DFT results

When Ba in Al6Ga30N36 is calculated with VASP (PBE+U), the trap energy E_T − E_V is 1.322 eV, the E_b (hole capture) is 0.434 eV, the peak temperature in the DLTS spectrum is 675 K and the rate coefficient for radiative electron capture is 0.105 10⁻¹³ cm³/s.

We ran r2SCAN+rVV10 on a (010) slab of KAsO₂ (potassium arsenite) (Pbcm, no. 57) and found that its ionization potential (semilocal DFT) is 6.24 eV and its semilocal electron affinity χ = E_vac − E_C is 2.13 eV.

When Bi₂NaO₆Sr (Pmc2₁, no. 26) is calculated with DFT-r2SCAN, the density ρ is 7.23 g/cc, the cohesive energy is 4.08 eV per atom and the density of states at the Fermi level is 0.118 per eV per atom.

When the point defect Vac_Si× in BNaO₄Si (I4̄, no. 82) (at the Si-rich extreme) is calculated with DFT-PBEsol, the E_f is 12.8 eV.

We ran DFT-r2SCAN on As₃GeRhRu (Pm, no. 6) and found that its mean atomic volume is 17 Å³ per atom.

We ran DFT-HSE06 on Pb(AsF6)F3 (C2/c) and found that its calculated lowest direct bandgap is 2.48 eV.

We ran r2SCAN+rVV10 on a Bi₂ClO₄Tl(001) slab (P4/mmm, no. 123) and found that its semilocal electron affinity χ = E_vac − E_C is 5.19 eV and its ionization potential (semilocal DFT) is 6.89 eV.

When a (010) slab of MoP₂ (molybdenum diphosphide) (Cmc2₁, no. 36) is calculated with DFT-r2SCAN, the E_vac − E_F is 4.9 eV.

When CsCl-type iron rhodium is calculated with DFT-r2SCAN, the maximum on-site magnetic moment is 3.43 μ_B, the spontaneous magnetization is 1.92 T, the absolute DOS spin polarization at E_F is 82 % and the ferromagnetic stabilization energy relative to the lowest competing magnetic order is 28 meV per magnetic atom. In experiments on it, the ordered moment is 3.17 μB (CsCl type, for Fe, ferromagnetic state above 320 K, near-equiatomic) and the saturation moment per atom is 1.85 μB (CsCl-type, polycrystal, 52.0 at.% Rh; high-temperature ferromagnetic phase, extrapolated to 0 K, magnetization).

When a crystal of GeO₂ with aluminum doping of 10^15.2 per cm³, thermally annealed at 750 °C following 800 °C growth at anion share 1 under hydrogen at 10^−1 bar is calculated with VASP (PBEsol) (remark: hydrogen from H2 or its compound with the anion, whichever gives it the lower chemical potential), the electronic chemical potential μ_e at room temperature is 0.263 eV, the acceptor ionisation energy is 0.112 eV and the dopant supersaturation is -1.85 eV.

We ran r2SCAN+rVV10 on a Cs₂Cu₄O₃(001) slab (C2/m, no. 12) and found that its ionization potential is 2.0 eV.

When a NiSbZn(111) slab (F4̄3m, no. 216) is calculated with RPBE, the RPBE dissociative adsorption energy of CH₄ (adjacent fragments) is 0.61 eV.

We ran DFT-r2SCAN on a CaNi₃Zn₂(101̄0) slab (P6/mmm, no. 191) and found that its ΔE‡_diss from NH₃(g) (r²SCAN) is 0.00 eV, its dissociation barrier of adsorbed NH₃ (r2SCAN) is 0.42 eV, its E_TS for NH₃ dissociation in r2SCAN is -0.33 eV, its r2SCAN molecular adsorption energy of NH₃ is -0.75 eV and its adsorption energy ΔE_ads of NH₃ dissociated into neighboring fragments, calculated with r2SCAN is -1.96 eV.

When ordered CdTe₀.₇₅Se₀.₂₅ (Pmm2, no. 25) is calculated with DFT-HSE06, the calculated bandgap is 1.4 eV.

We ran PET-MAD corrected by r2SCAN, by classical dynamics on tetragonal scheelite BiVO4 (I41/a) (element: O, temperature: 1200, vacancies: 2) (remark: an upper limit) and found that its log10 of the O tracer diffusion coefficient (or its upper bound) at 1200 K with 2% O vacancies, from MD with a DFT-corrected potential is -7.15 cm²/s.

When B₂Rh₃Tl (P6̄m2, no. 187) is calculated with r2SCAN+rVV10, the net magnetic moment μ is 0.0 μB/atom.

We ran DFT-r2SCAN on Rb₂PtF₆ (rubidium hexafluoroplatinate(IV)) (P3̄m1, no. 164) and found that its optical dielectric constant calculated with r2SCAN is 2.37.

When AuLaO₂ (R3̄m, no. 166) is calculated with DFT-r2SCAN, the density ρ is 7.88 g/cc, the energy relative to the most stable decomposition products is 60 meV atom⁻¹ and the cohesive energy is 5.61 eV per atom.

When CaSiZn (P6₃/mmc, no. 194) is calculated with DFT-PBEsol, the net magnetic moment μ is 0.0 μB/atom.

We ran DFT-PBE on LaPd (I4₁/amd, no. 141) and found that its formation energy per atom is -0.8 eV per atom. Experimentally, LaPd (Cmcm) has a formation enthalpy of -150 kJ/mol, or -0.79 eV/atom (298 K, high temperature calorimetry).

When O₄PbTi (P2₁2₁2, no. 18) is calculated with DFT-r2SCAN, the formation energy per atom is -2.1 eV per atom.

When a (101̄0) slab of ZrTe (zirconium monotelluride) (P6̄m2, no. 187) is calculated with DFT-PBE, the surface energy is 1.2 J/m2.

When CF-type AlNaO₄Si is calculated with DFT-r2SCAN, the net magnetic moment μ is 0.0 μB/atom.

When BeH₆MgNa₂ (Fm3̄m, no. 225) is calculated with DFT-HSE06, the calculated lowest direct bandgap is 3.35 eV.

We ran r2SCAN+rVV10 on a (210) slab of KHF₂ (potassium hydrogen fluoride) (Pa3̄, no. 205) (remark: perhaps lowered by a distortion) and found that its surface energy is 0.2 J/m2.

When Ba₂F₁₂Pb₃Tl₂ (C2/m, no. 12) is calculated with DFT-r2SCAN, the net magnetic moment μ is 0.0 μB/atom.

We ran DFT-r2SCAN on BrLi₃O₄S (P6₃mc, no. 186) and found that its density ρ is 2.72 g/cc, its energy relative to the most stable decomposition products is 19 meV atom⁻¹ and its cohesive energy is 4.22 eV per atom.

When Bi₂Co₂Ga₂O₉ (Pbam, no. 55) is calculated with r2SCAN+U, the net magnetic moment μ is 0.0 μB/atom.

When CaMg₂N₂ (calcium magnesium nitride) (P3̄m1, no. 164) is calculated with DFT-HSE06, the calculated lowest direct bandgap is 3.26 eV. In experiments on CaMg2N2 (P-3m1), the band gap is 3.2 eV (trigonal P-3m1, powder, 300 K, diffuse reflectance).

We ran DFT-r2SCAN on F₄NaTl (I4₁/amd, no. 141) and found that its formation energy per atom is -2.4 eV per atom.

We ran r2SCAN+rVV10 on a CdI₄Pb(110) slab (C2/m, no. 12) and found that its surface energy is 0.3 J/m2.

We ran r2SCAN with spin-orbit coupling, ΔSCF on BaSi₂O₅ (barium disilicate) (Pmn2₁, no. 31) (ion: Pb2+) and found that its Stokes shift of divalent lead is 1.58 eV.